Simulation summary

## Sr5CaAg4Zn2 (C2/m)
SevenNet-0 (machine-learned potential) results
average volume per atom: 29.8 Å³ per atom

## Ca2CdCuGa6 (C222)
PBEsol+D3(BJ) results
average volume per atom: 18.3 Å³ per atom

## MoAl3 (Fmmm)
DFT-PBEsol results
average volume per atom: 14.8 Å³ per atom
experiment: MoAl3 (Cm): volume 15.11 Å³/atom (diffraction)

## Ti6Al2O (Fm-3m)
DFT-HSE06 results
average volume per atom: 14.8 Å³ per atom